Within PBE+D3(BJ), HfTiSSe3 in P3m1 (uniaxial strain ∥ [11-20]: +0.75%) is found to have a cell length a of 3.580 Å, a cell length c of 11.78 Å, a crystallographic density D_x of 6.267 g/cm3, an average nearest-neighbour interatomic distance of 2.560 Å, a shortest Hf–X distance (X in the first shell) of 2.519 Å and a maximum first-shell bond length around hafnium of 2.657 Å. Within WC, CuScNF in P3m1 (remark: without LO-TO splitting) is found to have a top zone-centre optical mode of 588 cm⁻¹. Within r2SCAN meta-GGA, Cu2SnS3 in Cm is found to have a cell volume per atom of 20 Å³/atom. Measurements on Cu2SnS3 (Cc) find a volume of 20.06 Å³/atom (293 K, diffraction). A 2D sheet of InBiPBr was studied in MS2, where its workfunction equals 4.8 eV. MgF2 in P-3m1 was studied in HSE06@PBE, where its theoretical minimum vertical band gap equals 9.009 eV. When MgF2 (P42/mnm) is measured, the optical gap is 11.8 eV (single crystal). Ag2ClBr in R-3m was studied in r2SCAN+SOC, where its theoretical bandgap equals 1.3 eV. Mg5LaY4 in P4/mmm was studied in DFT (PBE), where its density of states within about 0.2 eV of the Fermi energy equals 1.238 states/eV per atom. Within PET-OMat-S (machine-learned potential), Mg3ZnO4 in Pm-3m (-1% equibiaxial strain in (001)) is found to have an E_strain of 1.730 meV atom⁻¹ and a mean in-plane stress σ_∥ (positive = tensile) of -2.913 GPa. Cs2Te in P63/mmc was studied in RPBE, where its cell volume per atom equals 55 Å³/atom. LiCrS2 in P-3m1 was studied in DFT (PBEsol) (remark: not the ground state), where its cell volume per atom equals 15 Å³/atom. In experiments on it, the volume is 15.57 Å³/atom (diffraction). ZrTaGe2Si2 in C2 was studied in SevenNet-0 (machine-learned potential), where its lowest zone-centre optic mode frequency (negative when imaginary) equals 83.01 cm⁻¹. La2Zr2O7 in Fd-3m was studied in DFT (PBEsol), where its cell length a equals 10.74 Å, its crystallographic density D_x equals 6.134 g/cm3 and its average nearest-neighbour interatomic distance equals 2.159 Å. Experiment gives La2Zr2O7 (Fd-3m) a = 10.786 Å (diffraction) and a density of 6.05 g/cm³. Within rSCAN, AgCu3O2 in R-3m is found to have a theoretical bandgap of 0.9 eV. Within revPBE, CaMnTe2 in C2/m (remark: doubtful: it includes the strain energy of another functional's geometry) is found to have an E_f of -0.8 eV atom⁻¹. TaMo3S8 in Imm2 (uniaxial strain ∥ [010]: -0.5%) was studied in vdW-DF-C09, where its density of states within about 0.4 eV of the Fermi energy equals 0.229 states/eV per atom. WTi3O8 in P2/m (+0.75% shear strain between [010] and [001]) was studied in vdW-DF-cx, where its E_strain equals 0.203 meV atom⁻¹ and its σ_shear equals 0.816 GPa. Within PET-OMAD-S (machine-learned potential), IrAl5Cu in P-6m2 (+1.5% biaxial strain in the (0001) plane) is found to have a cell volume per atom of 15 Å³/atom. Within DFT (PBE), InAl3O6 in R3 (+1.5% biaxial strain in the (10-10) plane) is found to have an E_strain of 4.700 meV atom⁻¹ and a mean in-plane stress σ_∥ (positive = tensile) of 5.378 GPa. Within revPBE, CaGa2P2 in P63/mmc (+2.4% equibiaxial strain in (0001)) (remark: doubtful: the gap is so narrow that the bands may be crossed or inverted) is found to have a theoretical bandgap of 0.1 eV. BaPb2S3 in P-3m1 was studied in PET-OMat-S (machine-learned potential) (remark: without LO-TO splitting), where its top zone-centre optical mode equals 230 cm⁻¹. TaNbSe5 in P2/m was studied in r2SCAN meta-GGA, where its avg. 1NN shell distance (Se site) equals 2.563 Å. Al7InN8 in Cmmm was studied in r2SCAN meta-GGA, where its cell volume per atom equals 9 Å³/atom. Within DFT-LDA, A-type Y2O3 is found to have an electron effective mass m* of 0.78 m0. Within PET-OMat-S (machine-learned potential), CaPd2P2 in I4/mmm (+2% equibiaxial strain in (001)) is found to have an E_strain of 5.555 meV atom⁻¹ and a mean in-plane stress σ_∥ (positive = tensile) of 2.627 GPa. Ta3VC4 in P21/m (+2% biaxial strain parallel to (001), zero out-of-plane strain) was studied in DFT (PBE), where its density of states within about 0.4 eV of the Fermi energy equals 0.395 states/eV per atom. Zr2V2WRe in C2/m (under +4.5% shear between [010] and [100]) was studied in PW91, where its density of states within about 0.2 eV of the Fermi energy equals 0.795 states/eV per atom. Within DFT (PBE), Li2AgBi in Fm-3m is found to have a density of states within about 0.2 eV of the Fermi energy of 0.323 states/eV per atom, an average v_F of 6.890 10⁵ m/s, a Hill shear modulus of 10.55 GPa, a Hill Young's modulus E_H of 29.08 GPa, a C11 of 40.49 GPa and a C12 of 39.28 GPa. Within MACE-MPA-0 (machine-learned potential), LaFe3O6 in P3m1 (remark: not the ground state; doubtful: it relaxed to a cell whose proportions differ from the given one's by over 8%; without LO-TO splitting) is found to have a top zone-centre optical mode of 591 cm⁻¹. WMoS4 in P-3m1 was studied in PBE+D3(BJ), where its theoretical minimum vertical band gap equals 1.512 eV. Measurements on Mo0.5W0.5S2 (alloy, 2H, P63/mmc) find a smallest direct gap of 1.94 eV (80 K, reflectance spectroscopy). Within DFT-LDA, TaP4 in P4/mmm (remark: doubtful) is found to have a density of states within about 0.4 eV of the Fermi energy of 0.356 states/eV per atom. Within DFT (PBE), MgCd2SnS4 in P3m1 (remark: doubtful) is found to have a directionally averaged hole effective mass (harmonic mean) of 3.156 m0. WB4 in Immm was studied in DFT (PBEsol) (remark: without LO-TO splitting), where its top zone-centre optical mode equals 865 cm⁻¹.